Computed values

[DFT-PBEsol] tetragonal SrZrO3: mean atomic volume = 14 Å³ per atom; vs lab value: SrZrO3 (Pnma): volume 13.79 Å³/atom (diffraction)
[DFT-PBEsol] CaOF (C2/m): electron effective mass m* = 1.30 m_e
[DFT-PBEsol] ordered Si0.5Ge2.5Sb4 (Cc): mean atomic volume = 30 Å³ per atom
[HISS] alpha-CuGaO2: mean atomic volume = 11 Å³ per atom; vs lab value: volume 11.32 Å³/atom (diffraction)
[GW (G₀W₀@PBEsol)] SiO2 (C2221): calculated direct band gap = 8.712 eV; vs lab value: SiO2 (P42/mnm): optical gap 8.75 eV (single crystal, 290 K, optical absorption threshold)
[DFT-PBEsol] rutile CrO2 (remark: not the ground state): mean atomic volume = 9 Å³ per atom; vs lab value: volume 9.50 Å³/atom (diffraction)
[SCAN] LaIr (R-3m), on the lattice of LaCo: density of electronic states g(E) within roughly 0.2 eV on either side of the Fermi level = 0.618 states/eV per atom, mean Fermi velocity ⟨vF⟩ = 3.683 10⁵ m/s
[DFT-r2SCAN] Y2AgAl7 (P-4m2): basal-plane resistivity due to electron-phonon scattering at room temperature = 40.38 uOhm cm, c-axis ρe-ph at room temperature = 55.83 uOhm cm, EPC constant λ = 0.358, electronic mean free path ℓ at room temperature = 6.900 nm
[DFT-r2SCAN] TaCr2Mn (F-43m), +2.4% biaxial strain in the (111) plane: mean atomic volume = 13 Å³ per atom
[DFT-PBEsol] Sc2PdAg (Fm-3m): mean atomic volume = 18 Å³ per atom
[DFT-r2SCAN] PdGaSn (F-43m): density of electronic states g(E) within roughly 0.2 eV on either side of the Fermi level = 0.329 states/eV per atom, mean Fermi velocity ⟨vF⟩ = 10.86 10⁵ m/s
[DFT-r2SCAN] Hg3SeTe2 (Imm2), lattice fixed to that of Cd3SeTe2: mean NN distance = 2.725 Å, average nearest-neighbor distance at the 4-coordinate Hg site = 2.780 Å